With r2SCAN, we obtain for tetragonal Ba2MnNbO6 (I4/mmm) a largest site-resolved magnetic moment of 3.24 Bohr magnetons, a saturation magnetisation μ_0M_s of 0.00 T and an E(lowest non-FM order) − E(FM) of -13 meV per magnetic atom.
With r2SCAN, we obtain for orthorhombic MoRhSi (Pnma) a largest site-resolved magnetic moment of 0.55 Bohr magnetons, a saturation magnetisation μ_0M_s of 0.00 T, a Fermi-level spin polarization magnitude of 0.0 % and an E(lowest non-FM order) − E(FM) of -7 meV per magnetic atom.
With r2SCAN, we obtain for tetragonal GdPt2HgIn6 (I4/mmm) a largest site-resolved magnetic moment of 7.19 Bohr magnetons, a saturation magnetisation μ_0M_s of 0.00 T, a Fermi-level spin polarization magnitude of 0.0 % and an E(lowest non-FM order) − E(FM) of -2 meV per magnetic atom.
With r2SCAN, we obtain for orthorhombic Mn2FePt (Immm) a largest site-resolved magnetic moment of 3.74 Bohr magnetons, a saturation magnetisation μ_0M_s of 0.00 T, a Fermi-level spin polarization magnitude of 0.0 % and an E(lowest non-FM order) − E(FM) of -164.7 meV per magnetic atom.
Calculations on SrO4 (I4/mmm) with PBE yield a largest site-resolved magnetic moment of 0.32 Bohr magnetons, a saturation magnetisation μ_0M_s of 0.29 T, a Fermi-level spin polarization magnitude of 100 % and an E(lowest non-FM order) − E(FM) of 9 meV per magnetic atom.
Calculations on tetragonal CsFe2F7 (P4/mbm) with r2SCAN+U yield a largest site-resolved magnetic moment of 4.03 Bohr magnetons, a saturation magnetisation μ_0M_s of 0.00 T and an E(lowest non-FM order) − E(FM) of -123.1 meV per magnetic atom.
Calculations on tetragonal Cs2CdCrCl6 (I4/mmm) with r2SCAN+U+rVV10 yield a largest site-resolved magnetic moment of 3.45 Bohr magnetons, a saturation magnetisation μ_0M_s of 0.17 T and an E(lowest non-FM order) − E(FM) of 6 meV per magnetic atom.
Calculations on orthorhombic CsYMnSe3 (Cmcm) with r2SCAN+rVV10 yield a largest site-resolved magnetic moment of 4.13 Bohr magnetons, a saturation magnetisation μ_0M_s of 0.00 T and an E(lowest non-FM order) − E(FM) of -68 meV per magnetic atom.
Calculations on cubic MnCoRhSb (F-43m) with r2SCAN yield a largest site-resolved magnetic moment of 3.88 Bohr magnetons, a saturation magnetisation μ_0M_s of 1.19 T, a Fermi-level spin polarization magnitude of 100 % and an E(lowest non-FM order) − E(FM) of 127 meV per magnetic atom. When MnCoRhSb (alloy, F-43m) is measured, the saturation moment per atom is 1.375 μB (5 K, SQUID magnetometry).
Calculations on FeOs2O6 (P42/mnm) with r2SCAN yield a largest site-resolved magnetic moment of 3.65 Bohr magnetons, a saturation magnetisation μ_0M_s of 0.00 T, a Fermi-level spin polarization magnitude of 0.0 % and an E(lowest non-FM order) − E(FM) of -64 meV per magnetic atom.
Calculations on tetragonal GdPt8Sn (P4/m) with PBE yield a largest site-resolved magnetic moment of 6.91 Bohr magnetons, a saturation magnetisation μ_0M_s of 0.00 T, a Fermi-level spin polarization magnitude of 0.0 % and an E(lowest non-FM order) − E(FM) of -1 meV per magnetic atom.
Calculations on trigonal Co4Be11Si3 (P3m1) with r2SCAN yield a largest site-resolved magnetic moment of 0.89 Bohr magnetons, a saturation magnetisation μ_0M_s of 0.12 T, a Fermi-level spin polarization magnitude of 39 % and an E(lowest non-FM order) − E(FM) of 7 meV per magnetic atom.
With r2SCAN, we obtain for tetragonal KCoP (P4/nmm) a largest site-resolved magnetic moment of 0.48 Bohr magnetons, a saturation magnetisation μ_0M_s of 0.00 T, a Fermi-level spin polarization magnitude of 0.0 % and an E(lowest non-FM order) − E(FM) of -1 meV per magnetic atom.
With r2SCAN+U, we obtain for CuMn2O4 (Imma) a largest site-resolved magnetic moment of 3.97 Bohr magnetons, a saturation magnetisation μ_0M_s of 1.09 T and an E(lowest non-FM order) − E(FM) of 29 meV per magnetic atom.
Calculations on Mn2NiAl (P4mm) with r2SCAN+rVV10 yield a largest site-resolved magnetic moment of 3.73 Bohr magnetons, a saturation magnetisation μ_0M_s of 0.00 T, a Fermi-level spin polarization magnitude of 0.0 % and an E(lowest non-FM order) − E(FM) of -160 meV per magnetic atom.
With r2SCAN, we obtain for rhombohedral LiSc2Mg2Ti2C (R-3m) a largest site-resolved magnetic moment of 0.30 Bohr magnetons, a saturation magnetisation μ_0M_s of 0.12 T, a Fermi-level spin polarization magnitude of 19 % and an E(lowest non-FM order) − E(FM) of 19 meV per magnetic atom.
Calculations on MgNiO2 (Fd-3m) with r2SCAN+U yield a largest site-resolved magnetic moment of 1.70 Bohr magnetons, a saturation magnetisation μ_0M_s of 0.63 T and an E(lowest non-FM order) − E(FM) of 2 meV per magnetic atom.
With r2SCAN+U, we obtain for orthorhombic LiMnSi2O6 (Cmce) a largest site-resolved magnetic moment of 3.25 Bohr magnetons, a saturation magnetisation μ_0M_s of 0.00 T and an E(lowest non-FM order) − E(FM) of -3 meV per magnetic atom.
Calculations on RbCr2NS2 (P4/mmm) with r2SCAN yield a largest site-resolved magnetic moment of 2.15 Bohr magnetons, a saturation magnetisation μ_0M_s of 0.00 T, a Fermi-level spin polarization magnitude of 0.0 % and an E(lowest non-FM order) − E(FM) of -13.2 meV per magnetic atom.
With r2SCAN+U, we obtain for trigonal Co2TeO6 (P-31c) a largest site-resolved magnetic moment of 2.63 Bohr magnetons, a saturation magnetisation μ_0M_s of 0.50 T and an E(lowest non-FM order) − E(FM) of 7 meV per magnetic atom.
Calculations on monoclinic Cs4Mn3V4O15 (C2/m) with r2SCAN yield a largest site-resolved magnetic moment of 4.20 Bohr magnetons, a saturation magnetisation μ_0M_s of 0.00 T and an E(lowest non-FM order) − E(FM) of -6 meV per magnetic atom.
With r2SCAN+U+rVV10, we obtain for cubic WCl3 (Pm-3m) a largest site-resolved magnetic moment of 1.88 Bohr magnetons, a saturation magnetisation μ_0M_s of 0.00 T and an E(lowest non-FM order) − E(FM) of -181 meV per magnetic atom.
Calculations on monoclinic MnU2O6 (C2/m) with r2SCAN+U yield a largest site-resolved magnetic moment of 4.37 Bohr magnetons, a saturation magnetisation μ_0M_s of 0.72 T and an E(lowest non-FM order) − E(FM) of 1 meV per magnetic atom.
Calculations on monoclinic Rb3Co2O5 (Cm) with r2SCAN+U (remark: the magnetic order is undecided) yield a largest site-resolved magnetic moment of 2.87 Bohr magnetons, a saturation magnetisation μ_0M_s of 0.05 T and an E(lowest non-FM order) − E(FM) of -298 meV per magnetic atom.